First-principles data

Q: What does r2SCAN meta-GGA give for Ca₆ZrSe₈ (#225)?
A: The κph,a (300 K, r2SCAN BTE) is 4.08 W/(m K), the phonon thermal conductivity along b at 300 K from r²SCAN Boltzmann transport calculations is 4.08 W/(m K), the phonon thermal conductivity along the c axis at 300 K from r2SCAN Boltzmann transport calculations is 4.08 W/(m K), the mean free path above which phonons carry half of the heat at 300 K (Boltzmann transport, r²SCAN) is 24.0 nm, the mean κ_lat at 300 K with no phonon–isotope scattering (r2SCAN phonon BTE) is 4.20 W/(m K) and the four-phonon scattering fraction for heat-carrying modes at 300 K from the Boltzmann transport equation with r2SCAN is 7.4 %.

Q: What does r2SCAN+rVV10 give for BaSn₃S₄ (#6)?
A: The κph,a (300 K, r2SCAN BTE) is 1.01 W/(m K), the phonon thermal conductivity along b at 300 K from r²SCAN Boltzmann transport calculations is 1.57 W/(m K), the phonon thermal conductivity along the c axis at 300 K from r2SCAN Boltzmann transport calculations is 0.91 W/(m K), the mean free path above which phonons carry half of the heat at 300 K (Boltzmann transport, r²SCAN) is 11.0 nm, the mean κ_lat at 300 K with no phonon–isotope scattering (r2SCAN phonon BTE) is 1.17 W/(m K) and the four-phonon scattering fraction for heat-carrying modes at 300 K from the Boltzmann transport equation with r2SCAN is 16.8 %.

Q: What does r2SCAN meta-GGA give for Y₂CSe (#166) (remark: without scattering by electrons)?
A: The κph,a (300 K, r2SCAN BTE) is 9.49 W/(m K), the phonon thermal conductivity along b at 300 K from r²SCAN Boltzmann transport calculations is 9.49 W/(m K), the phonon thermal conductivity along the c axis at 300 K from r2SCAN Boltzmann transport calculations is 9.80 W/(m K), the mean κ_lat at 300 K with no phonon–isotope scattering (r2SCAN phonon BTE) is 9.97 W/(m K) and the lattice thermal conductivity along the most conductive direction at 300 K (BTE, r2SCAN) is 9.80 W/(m K).

Q: What does r2SCAN+rVV10 give for calcite-type AlBO₃?
A: The κph,a (300 K, r2SCAN BTE) is 48.37 W/(m K), the phonon thermal conductivity along b at 300 K from r²SCAN Boltzmann transport calculations is 48.37 W/(m K), the phonon thermal conductivity along the c axis at 300 K from r2SCAN Boltzmann transport calculations is 45.33 W/(m K), the mean free path above which phonons carry half of the heat at 300 K (Boltzmann transport, r²SCAN) is 40.4 nm, the mean κ_lat at 300 K with no phonon–isotope scattering (r2SCAN phonon BTE) is 48.06 W/(m K) and the four-phonon scattering fraction for heat-carrying modes at 300 K from the Boltzmann transport equation with r2SCAN is 3.1 %.

Q: What does r2SCAN meta-GGA give for RbCaSb (#129)?
A: The κph,a (300 K, r2SCAN BTE) is 1.69 W/(m K), the phonon thermal conductivity along b at 300 K from r²SCAN Boltzmann transport calculations is 1.69 W/(m K), the phonon thermal conductivity along the c axis at 300 K from r2SCAN Boltzmann transport calculations is 0.93 W/(m K), the mean free path above which phonons carry half of the heat at 300 K (Boltzmann transport, r²SCAN) is 11.0 nm, the mean κ_lat at 300 K with no phonon–isotope scattering (r2SCAN phonon BTE) is 1.46 W/(m K) and the four-phonon scattering fraction for heat-carrying modes at 300 K from the Boltzmann transport equation with r2SCAN is 16.7 %.

Q: What does r2SCAN meta-GGA give for KSnSb (#186)?
A: The κph,a (300 K, r2SCAN BTE) is 2.66 W/(m K), the phonon thermal conductivity along b at 300 K from r²SCAN Boltzmann transport calculations is 2.66 W/(m K), the phonon thermal conductivity along the c axis at 300 K from r2SCAN Boltzmann transport calculations is 1.36 W/(m K), the mean free path above which phonons carry half of the heat at 300 K (Boltzmann transport, r²SCAN) is 33.8 nm, the mean κ_lat at 300 K with no phonon–isotope scattering (r2SCAN phonon BTE) is 2.25 W/(m K) and the four-phonon scattering fraction for heat-carrying modes at 300 K from the Boltzmann transport equation with r2SCAN is 17.1 %.

Q: What does r2SCAN+rVV10 give for FeSbTe (#14)?
A: The κph,a (300 K, r2SCAN BTE) is 17.10 W/(m K), the phonon thermal conductivity along b at 300 K from r²SCAN Boltzmann transport calculations is 17.72 W/(m K), the phonon thermal conductivity along the c axis at 300 K from r2SCAN Boltzmann transport calculations is 18.00 W/(m K), the mean free path above which phonons carry half of the heat at 300 K (Boltzmann transport, r²SCAN) is 100.5 nm, the mean κ_lat at 300 K with no phonon–isotope scattering (r2SCAN phonon BTE) is 17.77 W/(m K) and the four-phonon scattering fraction for heat-carrying modes at 300 K from the Boltzmann transport equation with r2SCAN is 2.1 %.

Task: estimate the r2SCAN meta-GGA result for EuIr₄In₂Ge₄ (#121) (remark: without scattering by electrons or spins).
Answer: κph,a (300 K, r2SCAN BTE) 3.47 W/(m K), phonon thermal conductivity along b at 300 K from r²SCAN Boltzmann transport calculations 3.47 W/(m K), phonon thermal conductivity along the c axis at 300 K from r2SCAN Boltzmann transport calculations 3.60 W/(m K), mean κ_lat at 300 K with no phonon–isotope scattering (r2SCAN phonon BTE) 3.53 W/(m K) and lattice thermal conductivity along the most conductive direction at 300 K (BTE, r2SCAN) 3.60 W/(m K)

Task: estimate the r2SCAN meta-GGA result for Gd₃As₂Te (#164) (remark: without scattering by electrons or spins; metallic, and in good metals electrons carry most of the heat; the lattice part leaves out scattering by electrons, so may be too high).
Answer: κph,a (300 K, r2SCAN BTE) 11.93 W/(m K), phonon thermal conductivity along b at 300 K from r²SCAN Boltzmann transport calculations 11.93 W/(m K), phonon thermal conductivity along the c axis at 300 K from r2SCAN Boltzmann transport calculations 11.15 W/(m K), mean κ_lat at 300 K with no phonon–isotope scattering (r2SCAN phonon BTE) 12.19 W/(m K) and lattice thermal conductivity along the most conductive direction at 300 K (BTE, r2SCAN) 11.93 W/(m K)

Q: What does r2SCAN meta-GGA give for LaSc₃Te₆ (#11)?
A: The κph,a (300 K, r2SCAN BTE) is 0.96 W/(m K), the phonon thermal conductivity along b at 300 K from r²SCAN Boltzmann transport calculations is 2.27 W/(m K), the phonon thermal conductivity along the c axis at 300 K from r2SCAN Boltzmann transport calculations is 1.39 W/(m K), the mean free path above which phonons carry half of the heat at 300 K (Boltzmann transport, r²SCAN) is 16.2 nm, the mean κ_lat at 300 K with no phonon–isotope scattering (r2SCAN phonon BTE) is 1.56 W/(m K) and the four-phonon scattering fraction for heat-carrying modes at 300 K from the Boltzmann transport equation with r2SCAN is 6.3 %.

Q: What does r2SCAN meta-GGA give for Cr2F5 (C2/c) (remark: without scattering by spins)?
A: The κph,a (300 K, r2SCAN BTE) is 2.21 W/(m K), the phonon thermal conductivity along b at 300 K from r²SCAN Boltzmann transport calculations is 4.43 W/(m K), the phonon thermal conductivity along the c axis at 300 K from r2SCAN Boltzmann transport calculations is 4.63 W/(m K), the mean κ_lat at 300 K with no phonon–isotope scattering (r2SCAN phonon BTE) is 3.95 W/(m K) and the lattice thermal conductivity along the most conductive direction at 300 K (BTE, r2SCAN) is 5.22 W/(m K).

Task: estimate the r2SCAN meta-GGA result for rocksalt BaTe (#225).
Answer: κph,a (300 K, r2SCAN BTE) 8.30 W/(m K), phonon thermal conductivity along b at 300 K from r²SCAN Boltzmann transport calculations 8.30 W/(m K), phonon thermal conductivity along the c axis at 300 K from r2SCAN Boltzmann transport calculations 8.30 W/(m K), mean free path above which phonons carry half of the heat at 300 K (Boltzmann transport, r²SCAN) 37.6 nm, mean κ_lat at 300 K with no phonon–isotope scattering (r2SCAN phonon BTE) 8.53 W/(m K) and four-phonon scattering fraction for heat-carrying modes at 300 K from the Boltzmann transport equation with r2SCAN 22.0 %

Task: estimate the r2SCAN meta-GGA result for NaDyO₂ (#15).
Answer: κph,a (300 K, r2SCAN BTE) 4.93 W/(m K), phonon thermal conductivity along b at 300 K from r²SCAN Boltzmann transport calculations 4.64 W/(m K), phonon thermal conductivity along the c axis at 300 K from r2SCAN Boltzmann transport calculations 5.88 W/(m K), mean free path above which phonons carry half of the heat at 300 K (Boltzmann transport, r²SCAN) 40.5 nm, mean κ_lat at 300 K with no phonon–isotope scattering (r2SCAN phonon BTE) 4.90 W/(m K) and 4-phonon to total scattering rate ratio τ_4ph⁻¹/τ_tot⁻¹ for heat-carrying modes at 300 K (r2SCAN) 15.1 %

Q: What does r2SCAN meta-GGA give for YVO4 (I41/amd)?
A: The κph,a (300 K, r2SCAN BTE) is 8.05 W/(m K), the phonon thermal conductivity along b at 300 K from r²SCAN Boltzmann transport calculations is 8.05 W/(m K), the phonon thermal conductivity along the c axis at 300 K from r2SCAN Boltzmann transport calculations is 11.48 W/(m K), the mean free path above which phonons carry half of the heat at 300 K (Boltzmann transport, r²SCAN) is 24.9 nm, the mean κ_lat at 300 K with no phonon–isotope scattering (r2SCAN phonon BTE) is 9.20 W/(m K) and the four-phonon scattering fraction for heat-carrying modes at 300 K from the Boltzmann transport equation with r2SCAN is 8.2 %.
As measured, it has a thermal conductivity of 8.9 W/(m K) (in the basal plane, 295 K, quasi-one-dimensional flash method) and a thermal conductivity of 9.5 W/(m K) (single crystal, along c, undoped, approximate literature average).

Task: estimate the r2SCAN meta-GGA result for AgCuCdSiSe4 (I-4).
Answer: κph,a (300 K, r2SCAN BTE) 1.24 W/(m K), phonon thermal conductivity along b at 300 K from r²SCAN Boltzmann transport calculations 1.24 W/(m K), phonon thermal conductivity along the c axis at 300 K from r2SCAN Boltzmann transport calculations 1.01 W/(m K), mean free path above which phonons carry half of the heat at 300 K (Boltzmann transport, r²SCAN) 45.9 nm, mean κ_lat at 300 K with no phonon–isotope scattering (r2SCAN phonon BTE) 1.17 W/(m K) and four-phonon scattering fraction for heat-carrying modes at 300 K from the Boltzmann transport equation with r2SCAN 23.3 %

Task: estimate the r2SCAN+rVV10 result for Y3AlS6 (Cmc21).
Answer: κph,a (300 K, r2SCAN BTE) 4.09 W/(m K), phonon thermal conductivity along b at 300 K from r²SCAN Boltzmann transport calculations 2.97 W/(m K), phonon thermal conductivity along the c axis at 300 K from r2SCAN Boltzmann transport calculations 4.35 W/(m K), mean free path above which phonons carry half of the heat at 300 K (Boltzmann transport, r²SCAN) 55.5 nm, mean κ_lat at 300 K with no phonon–isotope scattering (r2SCAN phonon BTE) 3.81 W/(m K) and four-phonon scattering fraction for heat-carrying modes at 300 K from the Boltzmann transport equation with r2SCAN 4.1 %